Simulation summary

Calculations on Zr3N2 in R-3c with MACE-MPA-0 (machine-learned potential) yield a mean atomic volume of 15 Å3/atom.

Calculations on Ga8AuAg3Ti4 in I4/mmm with PBEsol yield a mean atomic volume of 16 Å3/atom.

With r2SCAN, we obtain for WTaN2 in P-3m1 a mean atomic volume of 10 Å3/atom.

Calculations on CdCuZn2Se4 in I-42m with LDA yield a mean atomic volume of 22 Å3/atom.

With OFR2, we obtain for ordered MgTe0.75S0.25 in Amm2 a mean atomic volume of 31 Å3/atom.

Calculations on Al3S4 in C2/m with PBEsol yield a mean atomic volume of 17 Å3/atom.

Calculations on Hg3PbS2Se2 in Fmm2 with PBEsol yield a mean atomic volume of 29 Å3/atom.

With optB88-vdW, we obtain for InB3N4 in Amm2 a mean atomic volume of 10 Å3/atom.

Calculations on Gd2CuO4 (gadolinium copper oxide) in I4/mmm with r2SCAN yield a mean atomic volume of 13 Å3/atom. Experiment gives Gd2CuO4 (I4/mmm) a volume of 12.85 Å³/atom (diffraction).

Calculations on Pb2ZnPtO6 in R3 with r2SCAN yield a mean atomic volume of 13 Å3/atom.

Calculations on Be3Mg2S4Se in Imm2 with HSE06 yield a mean atomic volume of 18 Å3/atom.

Calculations on Ti4CN in I-4m2 with MACE-MPA-0 (machine-learned potential) yield a mean atomic volume of 13 Å3/atom.

Calculations on Cu15Pt in P-6m2 with PET-OMAD-S (machine-learned potential) yield a mean atomic volume of 12 Å3/atom.

With r2SCAN, we obtain for Al10N8AsP in C222 a mean atomic volume of 12 Å3/atom.

Calculations on SnNiCu2 in R3m (at 10 GPa) with PBEsol yield a mean atomic volume of 13 Å3/atom. As measured, SnNiCu2 (Fm-3m) at ambient pressure has a volume of 13.26 Å³/atom (diffraction).

With HSE06, we obtain for ordered TaMn2Ge0.5Si0.5 in P4/mmm (remark: doubtful: it relaxed to a cell whose proportions differ from the given one's by over 8%) a mean atomic volume of 16 Å3/atom.